Task: estimate the rSCAN result for Zr2N2S (#139).
Answer: volume 20.5 Å³/atom
Experimentally, Zr2N2S (P-3m1) has a volume of 14.43 Å³/atom (diffraction).

Q: What does rVV10 give for orthorhombic copper metagermanate (remark: not the ground state)?
A: The volume is 12.3 Å³/atom.
In the lab, it shows a volume of 11.98 Å³/atom (diffraction).

Task: estimate the HSE06 result for ScGe2SbSe4S (#8).
Answer: volume 25.4 Å³/atom

Q: What does PET-OMat-S (machine-learned potential) give for MgNiP (#139)?
A: The volume is 14.2 Å³/atom.

Q: What does MACE-MPA-0 (machine-learned potential) give for Pt5Zn (Cmmm)?
A: The volume is 15.3 Å³/atom.

Task: estimate the PBEsol result for Ca2AuZn3 (#8).
Answer: volume 20.4 Å³/atom

Task: estimate the HSE06 result for Au3Zn (P4/mmm).
Answer: volume 16.7 Å³/atom
Experimentally, Au3Zn (Cmce) has a volume of 16.26 Å³/atom (diffraction).

Task: estimate the r²SCAN result for SrAl2S4 (I422).
Answer: volume 23.6 Å³/atom